Task: estimate the GGA-PBEsol result for VTa in P-3m1.
Answer: density of states within about 0.2 eV of the Fermi level 1.570 states/eV per atom and mean Fermi velocity 2.330 10⁵ m/s

Task: estimate the GGA-PBE result for ReWO6 in P4/mmm (+1.5% biaxial strain in the (110) plane).
Answer: density of states within about 0.2 eV of the Fermi level 0.179 states/eV per atom and mean in-plane stress, positive in tension 6.082 GPa

Task: estimate the LAK result for Al2AgCo2 in I4/mmm.
Answer: net magnetic moment 0.6 μB per atom

Task: estimate the GGA-PBEsol result for L12 PtFe3 in Pm-3m.
Answer: elastic constant C44 106.5 GPa, largest spin moment on one atom 2.545 μB, Poisson's ratio (Hill average) 0.343, longitudinal speed of sound in a polycrystal 4.664 km/s, transverse speed of sound in a polycrystal 2.282 km/s and elastic Debye temperature 330.4 K
In experiments on PtFe3 (Pm-3m), the ordered moment is 2.7 μB (for Fe).

Q: What does SevenNet-0 (machine-learned potential) give for Ni3Pd3FeMn in P-4m2?
A: The lowest optical phonon at the zone centre (negative if imaginary) is 14.82 cm⁻¹.

Q: What does MACE-MPA-0 (machine-learned potential) give for Pd2Ni6GeSi7 in Pm (-2.25% uniaxial strain along [010])?
A: The energy relative to the unstrained cell is 1.326 meV/atom and the uniaxial stress, positive in tension is -1.462 GPa.

Task: estimate the GGA-PBE result for WMo2N3 in C2/m.
Answer: shortest distance from W to its first shell of neighbours 2.169 Å and longest distance from W to its first shell of neighbours 2.188 Å

Q: What does LDA give for MnO2 in P42nm (at 4 GPa)?
A: The largest spin moment on one atom is 2.617 μB.
Experiment gives MnO2 (rutile, P42/mnm) at ambient pressure an ordered moment of 2.34 μB (for Mn, neutron scattering).